| crystal | space group | case | method | remark | result | experimental value |
|---|---|---|---|---|---|---|
| Ce2CN4 | P-3m1 | - | r²SCAN+rVV10 | - | net magnetic moment μ 0.00 μB per atom | - |
| ZrCoSi | Pnma | - | r²SCAN | the magnetic order is undecided | maximum magnetic moment on an individual atom 0.84 Bohr magnetons; saturation magnetization 0.21 T; absolute DOS spin polarization at EF 15 %; min(E_non-FM) − EFM 1 meV per magnetic atom | - |
| AgRhP2S6 | P-31c | start: r²SCAN | GW (G0W0 from r²SCAN) | - | theoretical band gap 1.66 eV | - |
| BaNiS2 | P4/nmm | - | PBE | - | density 4.95 g/cc; E_hull (compound itself excluded from the hull) 27 meV atom⁻¹; cohesive energy Ec 4.42 eV atom⁻¹; DOS at the Fermi level 0.35 per eV per atom | density 4.94 g/cm³ (tetragonal, single crystal, directly measured density) |
| CaNaSb | F-43m | - | HISS | - | theoretical bandgap energy Eg from HISS 2.37 eV; theoretical Eg^dir − Eg (HISS) 0.38 eV | - |
| RbCuCl3 | P4/mbm | - | r²SCAN | - | net magnetic moment μ 0.00 μB per atom | - |
| FeNiLiO3 | P3m1 | - | r²SCAN | - | net magnetic moment μ 0.00 μB per atom | - |
| BaFe2S3 | Amm2 | - | r²SCAN | - | maximum magnetic moment on an individual atom 3.10 Bohr magnetons; saturation magnetization 0.00 T; min(E_non-FM) − EFM -196 meV per magnetic atom | BaFe2S3 (orthorhombic Cmcm spin ladder): ordered moment 1.29 μB (for Fe, neutron diffraction) |
| NiCrAs | P-62m | - | r²SCAN | - | formation energy per atom -0.34 eV atom⁻¹ | - |
| RhYTe | F-43m | - | r²SCAN | - | volume 22.9 Å3/atom | - |
| SrNaN | C2/m | - | r²SCAN+rVV10 | - | volume 28.6 Å3/atom | - |
| IrK4O5 | I4 | - | r²SCAN | - | volume 17.4 Å3/atom | - |
| OsLi2O4 | I4_1md | - | r²SCAN | - | current spin polarization P (maximized over direction) 0.0 %; maximum altermagnetic spin splitting 0.00 eV; mean altermagnetic spin-splitting energy ⟨ΔE⟩ 0.000 eV | - |
| BiTi3 | Pm-3n | - | r²SCAN | - | net magnetic moment μ 0.66 μB per atom | - |
| GaNiTi | P-62m | - | PBE | - | volume 14.0 Å3/atom | volume 14.08 Å³/atom (diffraction) |
| AuO2 | P2/m | - | r²SCAN | - | shear modulus of elasticity 36 GPa; Young modulus 93 GPa | - |
| Hg2TlSbTe4 | P-3m1 | - | r²SCAN+rVV10 | - | formation energy per atom -0.15 eV atom⁻¹ | - |
| Pd2KCsF6 | Fm-3m | - | HSE06 | - | volume 16.4 Å3/atom | - |
| Ga2In3Tl3Na8 | R3m | - | r²SCAN | - | E_hull (compound itself excluded from the hull) 32 meV atom⁻¹ | - |
| SrS2O7 | Pmn2_1 | - | HSE06 | - | theoretical minimum direct band gap 7.26 eV | - |
| Tl3F7 | C2/c | - | r²SCAN+rVV10 | - | volume 16.5 Å3/atom | - |
| HgTe | F-43m | - | r²SCAN+rVV10 | - | shear modulus of elasticity 13 GPa; Young modulus 36 GPa | shear modulus 14.7 GPa, Young's modulus 39.4 GPa (290 K, Hill average from single-crystal stiffnesses) |
| Li4SeO5 | I4 | - | r²SCAN | - | theoretical band gap 2.90 eV | - |
| NiMn2PN4 | Cm | - | r²SCAN | - | density 5.08 g/cc; E_hull (compound itself excluded from the hull) 89 meV atom⁻¹; cohesive energy Ec 4.63 eV atom⁻¹ | - |
| AuLaSi | I4_1md | - | PBE | - | formation energy per atom -0.84 eV atom⁻¹ | - |
| Al3O4Cl | R-3 | - | r²SCAN+rVV10 | - | density 2.20 g/cc; E_hull (compound itself excluded from the hull) 162 meV atom⁻¹; cohesive energy Ec 5.95 eV atom⁻¹ | - |
| KVF3 | C2221 | - | r²SCAN+rVV10 | - | maximum magnetic moment on an individual atom 2.14 Bohr magnetons; saturation magnetization 0.00 T; min(E_non-FM) − EFM -121.8 meV per magnetic atom | - |
| PN2H | C2 | - | PBE | - | net magnetic moment μ 0.00 μB per atom | - |
| BiBO3 | Cc | - | r²SCAN+rVV10 | - | theoretical minimum direct band gap 4.11 eV | - |
| Li3NiN | Pm-3m | - | PBEsol | - | volume 10.9 Å3/atom | - |
| ThCr2Si2-type Co2PuSi2 | - | - | r²SCAN | - | formation energy per atom -0.63 eV atom⁻¹ | - |
| W3BeN6 | Pm | - | r²SCAN | - | shear modulus of elasticity 211 GPa; Young modulus 522 GPa | - |